Calculated properties

## Ba2PbZr3O9 (C2), +3.6% biaxial strain in the (100) plane, other dimensions held
PET-OMat-S+D3(BJ) (machine-learned potential) results
energy relative to the unstrained structure: 34.18 meV/atom
mean in-plane normal stress in the tension-positive convention: 9.063 GPa

## strontium titanium hafnium oxide SrTi2HfO6 (P4/mmm)
DFT-PBEsol results
volume per atom: 11.3 Å^3/atom

## strontium osmium fluoride SrOsF6 (R-3), in the BaOsF6 lattice
DFT-HSE06 results
maximum spin magnetic moment on a single atom: 1.251 Bohr magnetons

## lead zirconium tin oxide Pb2ZrSnO6 (Pm)
DFT-PBEsol results
CBM effective mass: 0.45 m_0

## cobalt nickel silicide CoNi2Si2 (I4/mmm)
DFT-PBEsol results
E_form: -0.18 eV/atom

## vanadium gallium carbide V3GaC (Pm-3m)
MS-B86bl results
total magnetic moment per atom: 0.45 μB per atom

## SrCuTeF (P4/nmm)
GW (G0W0@r²SCAN) results
computed E_g^dir: 2.417 eV

## iron vanadium oxide Fe2V2O7 (C2/c)
HSE12s results
total magnetic moment per atom: 0.73 μB per atom

## In4Al3As4P3 (R3m), at 6 GPa
GFN1-xTB (tight binding) results
volume per atom: 22.6 Å^3/atom

## BaCu2GeS4 (I222)
DFT (LDA) results
volume per atom: 21.1 Å^3/atom
experiment: BaCu2GeS4 (P31): volume = 21.65 Å³/atom (diffraction)

## PbMg4S3Se2 (I4mm)
DFT-PBEsol results
computed E_g^dir: 1.125 eV

## BiCrCl6 (C2)
DFT (LDA) results
maximum spin magnetic moment on a single atom: 2.784 Bohr magnetons

## potassium niobium ruthenium oxide K2NbRuO6 (Fm-3m)
MACE-MPA-0 (machine-learned potential) results
E_form: -1.96 eV/atom

## Al7P2As3Bi2 (R3m)
DFT-PBEsol results
volume per atom: 24.4 Å^3/atom

## Mg2PbZnS4 (Pm)
DFT-PBEsol results
volume per atom: 23.2 Å^3/atom

## barium cobalt silicide BaCo2Si (P6_3/mmc), -3.6% equibiaxial strain in (0001)
DFT-r2SCAN results
computed bandgap energy: 0.00 eV